{"compound": "orthorhombic ScVO4", "space_group": "Cmcm", "method": "PET-OMAD-S+D3(BJ) (machine-learned potential)", "volume [Å³ per atom]": 13, "observed": "ScVO4 (I41/amd): volume 11.72 Å³/atom (diffraction)"}
{"compound": "tetragonal HfTiNbC3", "space_group": "I4mm", "method": "SevenNet-l3i5 (machine-learned potential)", "volume [Å³ per atom]": 11}
{"compound": "rhombohedral Ir2Zn3", "space_group": "R-3m", "method": "PET-MAD-S 1.6 (machine-learned potential)", "volume [Å³ per atom]": 14}
{"compound": "tetragonal Ti2AgCu", "space_group": "P4mm", "method": "PET-MAD-S 1.6 (machine-learned potential)", "volume [Å³ per atom]": 16}
{"compound": "V4Mo3W", "space_group": "Fmmm", "method": "SevenNet-0 (machine-learned potential)", "remark": "doubtful: it relaxed to a cell whose proportions differ from the given one's by over 8%", "volume [Å³ per atom]": 15}
{"compound": "rhombohedral BaTiO3", "system": "+0.8% biaxial strain parallel to (11-20)", "method": "PBEsol", "volume [Å³ per atom]": 13, "observed": "unstrained BaTiO3 (R3m): volume 12.85 Å³/atom (diffraction)"}
{"compound": "NaMnSb", "space_group": "P4/nmm", "system": "-0.5% uniaxial strain along [100]", "method": "r2SCAN", "volume [Å³ per atom]": 26}
{"compound": "Ni3Ga", "space_group": "Pm-3m", "method": "HISS", "remark": "doubtful", "volume [Å³ per atom]": 11}
{"compound": "tetragonal VAg3Cu2", "space_group": "P4/mmm", "method": "LDA", "remark": "not the ground state; doubtful", "volume [Å³ per atom]": 14}
{"compound": "monoclinic YAgSn2S4", "space_group": "P2/m", "method": "r2SCAN+rVV10+SOC", "volume [Å³ per atom]": 23}
{"compound": "orthorhombic Cs3AuI2", "space_group": "Immm", "method": "PBEsol", "volume [Å³ per atom]": 52}
{"compound": "cubic TiRu2Ge", "space_group": "Fm-3m", "method": "OFR2", "volume [Å³ per atom]": 14}
{"compound": "tetragonal SrGa2Po4", "space_group": "I422", "method": "PBEsol", "volume [Å³ per atom]": 34}
{"compound": "rhombohedral GaAl6Sb7", "space_group": "R3m", "method": "LDA", "volume [Å³ per atom]": 28}
{"compound": "tetragonal Cu2InGaSe4", "space_group": "I-4", "method": "PBEsol", "volume [Å³ per atom]": 24}
{"compound": "tetragonal LaYGa2", "space_group": "P4/mmm", "method": "r2SCAN", "volume [Å³ per atom]": 25}
{"compound": "hexagonal WNbS4", "space_group": "P-6m2", "method": "GFN1-xTB (tight binding)", "volume [Å³ per atom]": 17}
{"compound": "trigonal AgTl2GaF6", "space_group": "P-3m1", "method": "r2SCAN+SOC", "volume [Å³ per atom]": 18}
{"compound": "monoclinic Al4Ga2N3P3", "space_group": "Cm", "method": "HSE06+D3(BJ)", "volume [Å³ per atom]": 15}
{"compound": "orthorhombic Sn4SSe3", "space_group": "Pmmm", "method": "r2SCAN", "volume [Å³ per atom]": 27}
{"compound": "rhombohedral Ti2Pt2GePb", "space_group": "R3m", "method": "PBEsol", "volume [Å³ per atom]": 19}
{"compound": "Ti6Nb4CoPd", "space_group": "I4/mmm", "system": "+1.5% biaxial strain in the (110) plane", "method": "MACE-MPA-0 (machine-learned potential)", "volume [Å³ per atom]": 17}
{"compound": "chalcopyrite CdGeP2", "space_group": "I-42d", "system": "-1% uniaxial strain along [001]", "method": "HSE06", "volume [Å³ per atom]": 22, "observed": "unstrained CdGeP2 (I-42d): volume 22.15 Å³/atom (diffraction)"}
{"compound": "MgGa2S3Te", "space_group": "P1", "method": "PET-OMat-S (machine-learned potential)", "volume [Å³ per atom]": 25}
{"compound": "orthorhombic Ta2NbN3", "space_group": "Amm2", "method": "PBEsol", "volume [Å³ per atom]": 11}
{"compound": "BaPbBO3Br", "space_group": "P3", "method": "r2SCAN", "volume [Å³ per atom]": 23}
{"compound": "monoclinic Zr2GaS4", "space_group": "P2/m", "method": "r2SCAN", "volume [Å³ per atom]": 24}
{"compound": "orthorhombic BaSrBiInS5", "space_group": "Cmc21", "method": "PET-OMat-S+D3(BJ) (machine-learned potential)", "volume [Å³ per atom]": 26}
{"compound": "tetragonal AgPdZn2", "space_group": "P4/mmm", "method": "PBEsol", "volume [Å³ per atom]": 14}
{"compound": "HgCdTe2", "space_group": "Cm", "method": "r2SCAN+D3(BJ)+SOC", "volume [Å³ per atom]": 35}
{"compound": "rhombohedral Mg2HgZn2Te5", "space_group": "R3m", "method": "PET-OMAD-S (machine-learned potential)", "volume [Å³ per atom]": 31}
{"compound": "rhombohedral MgLa2GeO6", "space_group": "R-3", "system": "external pressure of 5 GPa", "method": "PBE0", "volume [Å³ per atom]": 11}